First-principles data

theta-Ni2Si [P63/mmc], at 10 GPa by GGA-PBEsol → volume 10.2 Å³/atom [measured: Ni2Si (P63/mmc) at ambient pressure: volume = 10.22 Å³/atom (diffraction)]
silicon dioxide (SiO₂) [P6₄22], uniaxially strained by -1.5% along [1-100] by GGA-PBEsol → volume 13.8 Å³/atom [measured: unstrained SiO2 (P6222): volume = 13.23 Å³/atom (diffraction)]
Tm₅Fe₉P₇ [Amm2] by GGA-PBE → volume 14.2 Å³/atom
V₃RhSi₂Ge [Pnma] by GGA-PBE → volume 14.0 Å³/atom
Sc₃CoB₂C₂ [Imm2] by GGA-PBEsol → volume 11.6 Å³/atom
HfCo2 [Fd-3m] by revTPSS → volume 12.9 Å³/atom [measured: volume = 13.68 Å³/atom (diffraction)]
NbMoS₄ [P-6m2] by GFN1-xTB (tight binding) → volume 17.0 Å³/atom
sodium indate (NaInO₂) [R-3m], at 10 GPa by PET-MAD-S 1.6+D3(BJ) (machine-learned potential) → volume 11.2 Å³/atom
SiS2 [P63/mmc] by PBE+D3(BJ) → volume 17.4 Å³/atom [measured: SiS2 (I-42d): volume = 21.34 Å³/atom (diffraction)]
wurtzite indium(III) phosphide by GGA-PBEsol → volume 25.3 Å³/atom [measured: InP (F-43m): volume = 25.03 Å³/atom (diffraction)]
In₄P₂AsBi [R3m] by SevenNet-l3i5 (machine-learned potential) → volume 30.4 Å³/atom
chlorargyrite (silver(I) chloride) by GGA-PBEsol → volume 20.2 Å³/atom [measured: volume = 21.33 Å³/atom (diffraction)]
Ni3CuSn2 [P-6m2] by r²SCAN → volume 13.9 Å³/atom
CaMnO₂ [C2/m], biaxial ε_∥ = -0.8%, (001) plane by GGA-PBE → volume 12.3 Å³/atom
SnMoCl4 [P2/m] by LDA (remark: doubtful) → volume 21.2 Å³/atom
InGaPSb [Pmm2], +2.4% biaxial strain in the (100) plane by GGA-PBE → volume 29.1 Å³/atom
wurtzite cadmium selenide by MACE-MPA-0 (machine-learned potential) → volume 30.3 Å³/atom [measured: volume = 28.05 Å³/atom (diffraction)]
Ta3Nb4VN8 [Cm], -2.4% biaxial strain in the (001) plane by GGA-PBEsol → volume 10.0 Å³/atom
cubic NaTaO3 [Pm-3m] by MACE-MPA-0+D3(BJ) (machine-learned potential) → volume 12.5 Å³/atom [measured: volume = 12.15 Å³/atom (diffraction)]
WMoS₂Se₂ [P3m1], biaxial ε_∥ = -1%, (0001) plane by PBE+D3(BJ) → volume 18.1 Å³/atom
TaNbN2 [Pmm2] by GGA-PBEsol → volume 10.7 Å³/atom
Ta₂Be [I4/mcm] by SevenNet-0 (machine-learned potential) → volume 15.1 Å³/atom
NbCr₂Si₆ [C222], biaxial ε_∥ = +1%, (001) plane by PET-MAD-S 1.6 (machine-learned potential) → volume 12.8 Å³/atom
Hf₃GeO₈ [Pmmm] by PET-MAD-S 1.6 (machine-learned potential) → volume 11.8 Å³/atom
rock-salt nickel monoxide, biaxial ε_∥ = +1.2%, (001) plane by GGA-PBE (remark: not the ground state; doubtful) → volume 9.2 Å³/atom [measured: unstrained NiO (Fm-3m): volume = 9.11 Å³/atom (diffraction)]
lithium hexafluorophosphate (LiPF₆) [R-3] by r²SCAN → volume 10.7 Å³/atom
Sn₂GeSiO₈ [Pmmm], biaxial ε_∥ = +2%, (100) plane by rigid-ion Morse (force field) → volume 10.7 Å³/atom
BaSnO₂S [P4/mmm] by LDA → volume 17.5 Å³/atom
ilmenite-type manganese metagermanate [R-3] by GGA-PBEsol → volume 10.5 Å³/atom [measured: MnGeO3 (Pbca): volume = 12.07 Å³/atom (diffraction)]
Fe₆Co₆PtNi [P4mm], biaxial ε_∥ = -0.5%, (100) plane by EAM (force field) → volume 11.4 Å³/atom
ScInBi₂O₆ [R3] by r²SCAN → volume 14.2 Å³/atom
Li₂TaNbO₆ [R3], biaxial ε_∥ = +0.75%, (0001) plane by MACE-MPA-0 (machine-learned potential) → volume 11.1 Å³/atom